At the SevenNet-l3i5 (machine-learned potential) level, ZnZrO3 (R3c) shows an elastic stiffness coefficient c44 of 53.80 GPa, a Voigt-Reuss-Hill Poisson ratio ν_VRH of 0.323, a speed of sound (longitudinal, polycrystalline) of 6.325 km s⁻¹, a transverse elastic wave velocity in the polycrystal of 3.236 km s⁻¹ and a θ_D from the mean sound velocity of 469.0 K.
According to SevenNet-0 (machine-learned potential), HfRhSi (P-62m) has an elastic stiffness coefficient c44 of 59.05 GPa, a Voigt-Reuss-Hill Poisson ratio ν_VRH of 0.389, a speed of sound (longitudinal, polycrystalline) of 4.703 km s⁻¹, a transverse elastic wave velocity in the polycrystal of 2.005 km s⁻¹ and a θ_D from the mean sound velocity of 268.4 K.
According to PET-OMAD-S+D3(BJ) (machine-learned potential), InGa3SeS3 (P3m1) has an elastic stiffness coefficient c44 of 12.61 GPa.
According to SevenNet-0 (machine-learned potential), BeMgO2 (P3m1) has an elastic stiffness coefficient c44 of 40.10 GPa.
At the MACE-MPA-0 (machine-learned potential) level, AuAsO2 (R-3m) shows an elastic stiffness coefficient c44 of 22.87 GPa, a Voigt-Reuss-Hill Poisson ratio ν_VRH of 0.364, a speed of sound (longitudinal, polycrystalline) of 3.860 km s⁻¹, a transverse elastic wave velocity in the polycrystal of 1.785 km s⁻¹ and a θ_D from the mean sound velocity of 242.1 K.
According to PET-OMat-S (machine-learned potential), Mn₃Co₃Ni₂N₂ (P-4m2) has an elastic stiffness coefficient c44 of 63.92 GPa.
At the PET-MAD-S 1.6 (machine-learned potential) level, MoPb₂ (P6₂22) shows an elastic stiffness coefficient c44 of 48.82 GPa, a Voigt-Reuss-Hill Poisson ratio ν_VRH of 0.283, a speed of sound (longitudinal, polycrystalline) of 3.533 km s⁻¹, a transverse elastic wave velocity in the polycrystal of 1.942 km s⁻¹ and a θ_D from the mean sound velocity of 229.6 K.
At the Stillinger-Weber (force field) level, Cd4Hg2S3Se3 (P3m1) shows an elastic stiffness coefficient c44 of 27.33 GPa, a Voigt-Reuss-Hill Poisson ratio ν_VRH of 0.276, a speed of sound (longitudinal, polycrystalline) of 3.972 km s⁻¹, a transverse elastic wave velocity in the polycrystal of 2.209 km s⁻¹ and a θ_D from the mean sound velocity of 246.2 K.
According to PBE+D3(BJ), BiSbTe₃ (R3m) has an elastic stiffness coefficient c44 of 36.89 GPa.
At the r2SCAN level, W (wolfram) shows an elastic stiffness coefficient c44 of 146.7 GPa, a Voigt-Reuss-Hill Poisson ratio ν_VRH of 0.292, a speed of sound (longitudinal, polycrystalline) of 5.291 km s⁻¹, a transverse elastic wave velocity in the polycrystal of 2.868 km s⁻¹ and a θ_D from the mean sound velocity of 380.2 K. Experiment gives W (Im-3m) a C44 of 152.7 GPa (single crystal, 293 K, ultrasonic), a Poisson's ratio of 0.278, a longitudinal speed of sound of 5174 m/s (bcc, 298 K), a transverse speed of sound of 2.87 km/s (bcc) and a Debye temperature of 400 K (compiled low-temperature limit).
At the SevenNet-0+D3(BJ) (machine-learned potential) level, InGa₇S₈ (P3m1) shows an elastic stiffness coefficient c44 of 8.24 GPa.
According to GFN1-xTB (tight binding), Co₃NiGeSi₃ (R3) has an elastic stiffness coefficient c44 of 64.99 GPa, a Voigt-Reuss-Hill Poisson ratio ν_VRH of 0.337, a speed of sound (longitudinal, polycrystalline) of 5.941 km s⁻¹, a transverse elastic wave velocity in the polycrystal of 2.945 km s⁻¹ and a θ_D from the mean sound velocity of 433.1 K.
At the PET-OMat-S (machine-learned potential) level, PbAs2O6 (P-31m) shows an elastic stiffness coefficient c44 of 41.27 GPa, a Voigt-Reuss-Hill Poisson ratio ν_VRH of 0.290, a speed of sound (longitudinal, polycrystalline) of 5.471 km s⁻¹, a transverse elastic wave velocity in the polycrystal of 2.977 km s⁻¹ and a θ_D from the mean sound velocity of 417.8 K.
At the MACE-MPA-0 (machine-learned potential) level, Sc₂SSe₂ (P-6m2) shows an elastic stiffness coefficient c44 of 10.25 GPa, a Voigt-Reuss-Hill Poisson ratio ν_VRH of 0.345, a speed of sound (longitudinal, polycrystalline) of 4.733 km s⁻¹, a transverse elastic wave velocity in the polycrystal of 2.305 km s⁻¹ and a θ_D from the mean sound velocity of 262.1 K.
At the PET-OMAD-S (machine-learned potential) level, B₃PAsSb (P3m1) shows an elastic stiffness coefficient c44 of 85.77 GPa, a Voigt-Reuss-Hill Poisson ratio ν_VRH of 0.202, a hardness (Vickers, empirical estimate) of 14.58 GPa, a speed of sound (longitudinal, polycrystalline) of 7.157 km s⁻¹, a transverse elastic wave velocity in the polycrystal of 4.373 km s⁻¹ and a θ_D from the mean sound velocity of 592.9 K.
At the revPBE level, rock-salt scandium monobismuthide (Fm-3m) shows an elastic stiffness coefficient c44 of 19.72 GPa, a Voigt-Reuss-Hill Poisson ratio ν_VRH of 0.276, a speed of sound (longitudinal, polycrystalline) of 3.546 km s⁻¹, a transverse elastic wave velocity in the polycrystal of 1.971 km s⁻¹ and a θ_D from the mean sound velocity of 215.3 K.
At the r2SCAN level, HgTe (mercury(II) telluride) (P3₂21) shows an elastic stiffness coefficient c44 of 14.94 GPa, a Voigt-Reuss-Hill Poisson ratio ν_VRH of 0.205, a speed of sound (longitudinal, polycrystalline) of 1.773 km s⁻¹, a transverse elastic wave velocity in the polycrystal of 1.080 km s⁻¹ and a θ_D from the mean sound velocity of 110.9 K. Experimentally, HgTe (F-43m) has a Poisson's ratio of 0.344 (isotropic average of measured elastic constants), a longitudinal speed of sound of 2.76 km/s (298 K) and a Debye temperature of 147 K.
At the r2SCAN level, cubic zirconium trialuminide shows an elastic stiffness coefficient c44 of 82.45 GPa, a Voigt-Reuss-Hill Poisson ratio ν_VRH of 0.227, a speed of sound (longitudinal, polycrystalline) of 7.088 km s⁻¹, a transverse elastic wave velocity in the polycrystal of 4.215 km s⁻¹ and a θ_D from the mean sound velocity of 540.2 K. When ZrAl3 (I4/mmm) is measured, the Poisson's ratio is 0.19 (single crystal) and the Debye temperature is 575 K (from elastic constants, from measured room-temperature elastic constants).
At the PBEsol level, TiP (titanium(III) phosphide) (Fm-3m) shows an elastic stiffness coefficient c44 of 58.58 GPa, a Voigt-Reuss-Hill Poisson ratio ν_VRH of 0.251, a speed of sound (longitudinal, polycrystalline) of 7.817 km s⁻¹, a transverse elastic wave velocity in the polycrystal of 4.510 km s⁻¹ and a θ_D from the mean sound velocity of 604.9 K.
At the MACE-MPA-0 (machine-learned potential) level, Na₃H₆NbO₇ (R3) shows an elastic stiffness coefficient c44 of 19.60 GPa, a Voigt-Reuss-Hill Poisson ratio ν_VRH of 0.289, a speed of sound (longitudinal, polycrystalline) of 4.939 km s⁻¹, a transverse elastic wave velocity in the polycrystal of 2.690 km s⁻¹ and a θ_D from the mean sound velocity of 408.0 K.
At the LDA level, CdZnO₂ (P3m1) shows an elastic stiffness coefficient c44 of 17.96 GPa, a Voigt-Reuss-Hill Poisson ratio ν_VRH of 0.411, a speed of sound (longitudinal, polycrystalline) of 5.010 km s⁻¹, a transverse elastic wave velocity in the polycrystal of 1.951 km s⁻¹ and a θ_D from the mean sound velocity of 277.0 K.
At the PBEsol level, TiN (titanium(III) nitride) shows an elastic stiffness coefficient c44 of 169.9 GPa, a Voigt-Reuss-Hill Poisson ratio ν_VRH of 0.229, a speed of sound (longitudinal, polycrystalline) of 10.14 km s⁻¹, a transverse elastic wave velocity in the polycrystal of 6.017 km s⁻¹ and a θ_D from the mean sound velocity of 943.7 K. As measured, it has a C44 of 163 GPa (cubic), a Poisson's ratio of 0.222 (ceramic, hot isostatically pressed at 180 MPa, about 99.3% dense, vibrating discs), a longitudinal speed of sound of 9.4 km/s (Brillouin scattering), a transverse speed of sound of 5.72 km/s (Brillouin scattering) and a Debye temperature of 636 K (B1, calorimetric, computed per mole of metal atoms, not per mole of all atoms, low-temperature specific heat).
According to MACE-MPA-0 (machine-learned potential), YGaO₃ (R32) has an elastic stiffness coefficient c44 of 53.51 GPa.
At the SevenNet-l3i5 (machine-learned potential) level, Sn₂Si₃C₂Ge₃ (R3m) (remark: doubtful: it relaxed to a cell whose proportions differ from the given one's by over 8%) shows an elastic stiffness coefficient c44 of 15.65 GPa.
At the SevenNet-0 (machine-learned potential) level, NbCo₂Ru (P4/mmm) shows an elastic stiffness coefficient c44 of 75.88 GPa, a Voigt-Reuss-Hill Poisson ratio ν_VRH of 0.384, a speed of sound (longitudinal, polycrystalline) of 5.483 km s⁻¹, a transverse elastic wave velocity in the polycrystal of 2.376 km s⁻¹ and a θ_D from the mean sound velocity of 339.6 K.
According to PET-OMat-S (machine-learned potential), Pt₃Ni₅Si₄ (P3m1) has an elastic stiffness coefficient c44 of 58.11 GPa, a Voigt-Reuss-Hill Poisson ratio ν_VRH of 0.354, a speed of sound (longitudinal, polycrystalline) of 4.609 km s⁻¹, a transverse elastic wave velocity in the polycrystal of 2.193 km s⁻¹ and a θ_D from the mean sound velocity of 314.2 K.
At the MACE-MPA-0 (machine-learned potential) level, B2NP (P3m1) shows an elastic stiffness coefficient c44 of 87.16 GPa.
According to GFN1-xTB (tight binding), Al₂PAs (R3m) (same cell size and shape as Ga₂PAs) has an elastic stiffness coefficient c44 of 26.96 GPa, a Voigt-Reuss-Hill Poisson ratio ν_VRH of 0.230, a speed of sound (longitudinal, polycrystalline) of 5.482 km s⁻¹, a transverse elastic wave velocity in the polycrystal of 3.248 km s⁻¹ and a θ_D from the mean sound velocity of 375.7 K.
According to PET-MAD-S 1.6 (machine-learned potential), Nb₂W₃ (I4/mmm) has an elastic stiffness coefficient c44 of 70.38 GPa, a Voigt-Reuss-Hill Poisson ratio ν_VRH of 0.309, a speed of sound (longitudinal, polycrystalline) of 4.394 km s⁻¹, a transverse elastic wave velocity in the polycrystal of 2.312 km s⁻¹ and a θ_D from the mean sound velocity of 300.5 K.
According to PET-OMat-S (machine-learned potential), Ga3SbAs2 (P3m1) has an elastic stiffness coefficient c44 of 30.31 GPa, a Voigt-Reuss-Hill Poisson ratio ν_VRH of 0.240, a hardness (Vickers, empirical estimate) of 4.971 GPa, a speed of sound (longitudinal, polycrystalline) of 4.327 km s⁻¹, a transverse elastic wave velocity in the polycrystal of 2.530 km s⁻¹ and a θ_D from the mean sound velocity of 282.4 K.
At the PET-OMat-S (machine-learned potential) level, LaY (R-3m) shows an elastic stiffness coefficient c44 of 21.38 GPa, a Voigt-Reuss-Hill Poisson ratio ν_VRH of 0.216, a speed of sound (longitudinal, polycrystalline) of 3.245 km s⁻¹, a transverse elastic wave velocity in the polycrystal of 1.952 km s⁻¹ and a θ_D from the mean sound velocity of 197.5 K.
According to SevenNet-l3i5 (machine-learned potential), TlInSSe (R3m) has an elastic stiffness coefficient c44 of 18.85 GPa, a Voigt-Reuss-Hill Poisson ratio ν_VRH of 0.320, a speed of sound (longitudinal, polycrystalline) of 3.125 km s⁻¹, a transverse elastic wave velocity in the polycrystal of 1.607 km s⁻¹ and a θ_D from the mean sound velocity of 180.0 K.